O4Pb3Sn [Pm, monoclinic], nanosheet, layer number N = 1 | rev-vdW-DF2 (remark: doubtful) | electron affinity 2.84 eV
Ga4AlP2As3 [R3m] | r2SCAN (remark: doubtful: it includes the strain energy of another functional's geometry) | formation energy -0.51 eV/atom
BaO6SrTiZr [Pmmm, orthorhombic] | MACE-MPA-0 (machine-learned potential) | shear modulus (Hill average) 89.08 GPa | Young's modulus (Hill average) 224.8 GPa | highest zone-centre vibration of the computed cell 744.1 cm⁻¹
WP, (11-20) film, about 10 Å thick, with N for the outermost P | PBEsol | work function 4.30 eV
GeSiTi2(11-20) [P-6m2, hexagonal], 5.2 Å thick film | PBEsol | computed band gap 0.00 eV
tantalum arsenide(110) [I41md, tetragonal], 4.9 Å thick film | MACE-MPA-0+D3(BJ) (machine-learned potential) | surface energy 2.05 J/m2
Co2CuNi3 [Cm, monoclinic] | PBEsol | density of states within about 0.4 eV of the Fermi level 1.116 states/eV per atom | spin polarisation near the Fermi level -66.86 % | largest spin moment on one atom 1.795 μB
Sc3NTe3 [P-62m], S substituting for N, 1 in 4 | PBEsol | substitution energy 0.56 eV
GeSi7 [R3, rhombohedral], biaxially strained by -1.5% in the (0001) plane ({111} in cubic notation) | PBE | density of states within about 0.4 eV of the Fermi level 0.124 states/eV per atom
AlGaPSb [R3m, rhombohedral], Ge_P, substitution level 1/7 | LDA | density of states within about 0.4 eV of the Fermi level 0.130 states/eV per atom
1T-chromium ditelluride, nanosheet, 2 layers thick | LDA | net magnetic moment 0.79 μB/atom
boron phosphide [Fmm2, orthorhombic], nanosheet, 3 layers thick | LDA | computed smallest direct gap 0.564 eV; vs expt.: BP (F-43m): smallest direct gap = 4.25 eV (film, photo- and electroreflectance)
SnO2 [P3221], (0001) surface, 10.4 Å film | PBE | surface energy 0.64 J/m2
Pd [Fm-3m], neutral Pd interstitial, 27-atom cell | PBEsol (remark: doubtful) | density of states within about 0.4 eV of the Fermi level 1.484 states/eV per atom
AlNbN2Br2 [Pm], sheet, 2 layers | PBE+D3(BJ) | ionization energy 5.46 eV
barium tetrafluorostannate [P4/nmm, tetragonal], nanosheet, 2 layers thick | PBE+D3 | computed band gap 3.57 eV
rock-salt silver(I) chloride(110), 9.6 Å thick film | PBE | electron affinity 4.51 eV; vs expt.: AgCl (Fm-3m): electron affinity = 3 eV
TaZnB4 [Pmmm] | r2SCAN | density of states within about 0.4 eV of the Fermi level 0.159 states/eV per atom
Li2MnN2 [P-3m1, trigonal] | PBE0 | computed widest gap near the Fermi level 2.719 eV | computed gap between filled and empty levels 2.719 eV | largest spin moment on one atom 3.137 μB
Pb5S4Se [C2/m, monoclinic] | PW91 (remark: doubtful) | mean electron effective mass 0.14 m_e
AlIn2P2Sb [Imm2, orthorhombic] | PBE0@PBE | computed smallest direct gap 1.595 eV
wurtzite boron nitride | PBE | volume 6.0 Å³/atom; vs expt.: BN (F-43m): volume = 5.91 Å³/atom (diffraction)
Ge2HfN4 [Cc, monoclinic], O_N (site 4 of 4), substitution level 1/16 | PBEsol | lattice constant a 6.437 Å | lattice constant b 9.897 Å | lattice constant c 5.904 Å | mean distance from the doped site to its 3 nearest neighbours 2.065 Å | change in volume per atom 2.242 %
CGeSi3(010) [Cm, monoclinic], 3.5 Å thick film | r2SCAN | computed band gap 1.00 eV